DFT results

HSE06 gives a silicon atom occupying an arsenic lattice site (Si_As) (site 1 of 3) in BaPt4As6 in C2/c, No. 15 (Si doping level: 8.33%) a calculated maximum gap around the Fermi energy of 0.319 eV and a calculated E_gap (HOMO-LUMO) of 0.000 eV.
LDA predicts that In8Te2Se3S3 in Pm has a calculated maximum gap around the Fermi energy of 0.390 eV and a calculated E_gap (HOMO-LUMO) of 0.390 eV.
DD-r²SCANH gives orthorhombic magnesium germanium nitride in Pna21, No. 33 a calculated maximum gap around the Fermi energy of 4.938 eV and a calculated E_gap (HOMO-LUMO) of 4.938 eV. When MgGeN2 (Pna21) is measured, the band gap is 4.28 eV (film, optical transmittance).
HSE06 gives a neutral mercury vacancy defect (v_Hg) in Mg3HgS4 in Cmmm, No. 65 (32 atoms/cell) (remark: doubtful: the moment doesn't fit the electron count, so bands are partly filled on this k-mesh) a calculated maximum gap around the Fermi energy of 1.462 eV, a calculated E_gap (HOMO-LUMO) of 0.000 eV, a M_tot per cell of 0.751 μB and a largest on-site spin moment of 0.092 μB.
HSE06 gives Ga8PGeAs5Sb in P1 (middle pair) a calculated maximum gap around the Fermi energy of 0.837 eV and a calculated E_gap (HOMO-LUMO) of 0.000 eV.
rVV10 predicts that an antimony atom occupying a sulfur lattice site (Sb_S) in WMoSSe3 in Pmm2, No. 25 (substitution level 1/8) has a calculated maximum gap around the Fermi energy of 0.748 eV and a calculated E_gap (HOMO-LUMO) of 0.000 eV.
HSE06 gives a neutral Na-on-K antisite (next to 4 As, 3 K, 3 Na and 1 Rb) in RbK3Na2As2 in P3m1 (32-atom cell) a calculated maximum gap around the Fermi energy of 0.670 eV and a calculated E_gap (HOMO-LUMO) of 0.670 eV.
OFR2 predicts that As substituting for Se (next to 3 Mo) in WMoS2Se2 in P3m1 (1 in 8) has a calculated maximum gap around the Fermi energy of 0.767 eV and a calculated E_gap (HOMO-LUMO) of 0.000 eV. As measured, WMoS2Se2 (alloy, P63/mmc) has an optical gap of 1.74 eV (nanostructure, UV-Vis absorbance).
r²SCAN+D3(BJ) predicts that TiSiC2 in P-4m2 has a calculated maximum gap around the Fermi energy of 0.817 eV and a calculated E_gap (HOMO-LUMO) of 0.817 eV.
HSE06 predicts that P substituting for N (next to 3 Al and 1 Sc) in ScGaAlN3 in P63mc (1 in 18) has a calculated maximum gap around the Fermi energy of 3.382 eV and a calculated E_gap (HOMO-LUMO) of 3.382 eV.
HSE06 predicts that Ca3AsClBr2 in P4/mmm, No. 123 has a calculated maximum gap around the Fermi energy of 2.565 eV and a calculated E_gap (HOMO-LUMO) of 2.565 eV.
DD-r²SCANH gives Y3Sc4InN8 in P-4m2, No. 115 a calculated maximum gap around the Fermi energy of 1.403 eV and a calculated E_gap (HOMO-LUMO) of 1.403 eV.
PBEsol gives P substituting for S (site 2 of 3) in K3HWOS4 in Pmn21 (1 in 16) (remark: doubtful) a calculated maximum gap around the Fermi energy of 0.899 eV.
GW (G0W0 from r²SCAN) gives a cadmium atom occupying a calcium lattice site (Cd_Ca) in monocalcium aluminate in P21/m, No. 11 (substitution level 1/4) a calculated maximum gap around the Fermi energy of 6.386 eV and a calculated E_gap (HOMO-LUMO) of 6.386 eV.
HSE06 gives Hf substituting for Ga in wolframite-type GaTaO4 in P2/c (25% Hf) a calculated maximum gap around the Fermi energy of 4.701 eV and a calculated E_gap (HOMO-LUMO) of 0.000 eV. Measurements on undoped GaTaO4 (P2/c) find a band gap of 4.61 eV (powder, diffuse reflectance).
DSH gives a cobalt atom occupying a tungsten lattice site (Co_W) in Ba2WO5 in Pnma, No. 62 (substitution level 1/4) (remark: doubtful) a calculated maximum gap around the Fermi energy of 2.477 eV. In the lab, undoped Ba2WO5 (Pnma) shows a band gap of 3.9 eV (powder, UV-vis diffuse reflectance).
r²SCAN0 gives a selenium atom occupying a sulfur lattice site (Se_S) (site 1 of 2) in Cd2OS in Cm, No. 8 (Se doping level: 25%) a calculated maximum gap around the Fermi energy of 1.891 eV and a calculated E_gap (HOMO-LUMO) of 1.891 eV.
HSE06 gives a gold atom occupying a magnesium lattice site (Au_Mg) (site 2 of 2) in Mg2Cd2HgS5 in P1, No. 1 (substitution level 1/6) a calculated maximum gap around the Fermi energy of 1.572 eV and a calculated E_gap (HOMO-LUMO) of 0.000 eV.
HSE06 gives a chlorine atom occupying an oxygen lattice site (Cl_O) (site 2 of 3) in BaCaHf2O6 in Imm2, No. 44 (substitution level 1/18) a calculated maximum gap around the Fermi energy of 5.385 eV and a calculated E_gap (HOMO-LUMO) of 0.000 eV.
RS-DDH predicts that a sulfur atom occupying an oxygen lattice site (S_O) (site 1 of 2) in MgAl2TiO6 in R3, No. 146 (substitution level 1/24) has a calculated maximum gap around the Fermi energy of 4.797 eV and a calculated E_gap (HOMO-LUMO) of 4.797 eV.
HSE06 predicts that KNaMg2P2 in P4mm, No. 99 has a calculated maximum gap around the Fermi energy of 2.193 eV and a calculated E_gap (HOMO-LUMO) of 2.193 eV.
SCAN gives AlB5P4As2 in P3m1, No. 156 a calculated maximum gap around the Fermi energy of 0.399 eV and a calculated E_gap (HOMO-LUMO) of 0.399 eV.
r²SCAN+D3(BJ)-ATM gives copper(I) dicyanamide in Cmcm, No. 63 a calculated maximum gap around the Fermi energy of 2.353 eV and a calculated E_gap (HOMO-LUMO) of 2.353 eV.
HSE06 predicts that a neutral tellurium vacancy defect (v_Te) (site 2 of 5) in CdZn4Te5 in Cm, No. 8 (30 atoms/cell) has a calculated maximum gap around the Fermi energy of 2.267 eV and a calculated E_gap (HOMO-LUMO) of 2.267 eV.